Calculated properties

## chalcopyrite-type FeCuSe2
DFT-r2SCAN results
bulk elastic modulus: 70 GPa

## AlInO (P21/m, monoclinic)
DFT-r2SCAN results
formation energy per atom: -1.76 eV atom⁻¹

## YFeC2 (Amm2)
DFT-r2SCAN results
G-modulus: 94 GPa
modulus of elasticity in tension: 234 GPa

## Ga2Ni3Ge (Immm, orthorhombic)
DFT-r2SCAN results
magnetization M: 0.00 μB per atom

## Al2MgSe4 (I-4, tetragonal)
DFT-HSE06 results
calculated smallest direct gap: 3.78 eV
calculated electronic band gap Eg with SOC included: 3.65 eV

## cyclododecasulfur (S), (010) slab
r²SCAN+rVV10 results
E_surf: 0.14 J/m^2

## trirutile Ta2NiO6
DFT-r2SCAN results
maximum local moment m_max: 1.66 μ_B
saturation magnetisation μ_0M_s: 0.00 T
energetic preference for ferromagnetism over the lowest-lying alternative ordering: -7 meV per magnetic atom
expt.: ordered moment = 1.93 μB (tri-rutile, for Ni, 2 K, neutron powder diffraction)

## Mo5Y (P6/mmm, hexagonal)
DFT-r2SCAN results
theoretical density: 8.37 g/cm^3
ΔE vs. competing phases: 260 meV per atom
cohesive energy per atom: 5.12 eV atom⁻¹
total DOS at the Fermi energy: 0.64 per eV per atom

## In2CaTe4 (P4/nbm, tetragonal)
DFT-r2SCAN results
bulk elastic modulus: 26 GPa

## Pt3S2 (Immm, orthorhombic)
r²SCAN+rVV10 results
calculated VBM–CBM gap: 0.00 eV

## AgSbO3 (C2/m, monoclinic)
DFT-r2SCAN results
calculated smallest direct gap: 0.65 eV
expt.: AgSbO3 (Fd-3m): band gap = 2.3 eV (powder, spectroscopic ellipsometry)

## Mn7Ca6NaTe14 (R-3, rhombohedral)
DFT-r2SCAN results
G-modulus: 22 GPa
modulus of elasticity in tension: 57 GPa

## CdIn4C4H10F12 (R3m, rhombohedral)
DFT-HSE06 results
calculated smallest direct gap: 1.47 eV
calculated electronic band gap Eg with SOC included: 1.19 eV

## Fe2LaCAs (Cmcm, orthorhombic), double counting: fixed, bands: pbesol, kelvin: 600
PBEsol+DMFT at 600 K with a fixed double counting results
minimum of the magnetic-ion character at the VBM and at the CBM (DMFT, 0 if gapless or if the gap is set by a wide band): 0.00 %

## Sc4Mg3Ag3 (P4/mmm)
DFT-r2SCAN results
magnetization M: 0.00 μB per atom

## InBiS2 (P21/m, monoclinic)
r²SCAN+rVV10 results
calculated VBM–CBM gap: 0.00 eV

## La2Tc2O7 (Fd-3m)
DFT-r2SCAN results
G-modulus: 87 GPa
modulus of elasticity in tension: 226 GPa

## FeMnB (Ima2, orthorhombic)
DFT-r2SCAN results
cell volume per atom: 9.4 Å^3/atom

## ScNi4Si3 (Cmc21)
DFT-r2SCAN results
cell volume per atom: 12.7 Å^3/atom

## Nb5Mn4Pd (C2)
DFT-r2SCAN results
theoretical density: 8.25 g/cm^3
ΔE vs. competing phases: 47 meV per atom
cohesive energy per atom: 5.00 eV atom⁻¹
total DOS at the Fermi energy: 0.90 per eV per atom

## Ti5Mn4 (P-31m), dilute Cu solute
DFT-r2SCAN results
E_sol(Cu): -0.21 eV
copper solution energy E_sol at saturation: 0.14 eV
ΔV per Cu atom: -0.8 Å^3

## AlMoO3(PO4) (P-1)
r²SCAN+rVV10 results
calculated smallest direct gap: 3.47 eV

## Nb5Ti2ScS12 (P321, trigonal)
DFT-r2SCAN results
magnetization M: 0.00 μB per atom

## MnCoB (Pnma)
DFT-r2SCAN results
maximum local moment m_max: 3.11 μ_B
saturation magnetisation μ_0M_s: 1.84 T
modulus of the electron spin polarization P(EF): 38 %
energetic preference for ferromagnetism over the lowest-lying alternative ordering: 19 meV per magnetic atom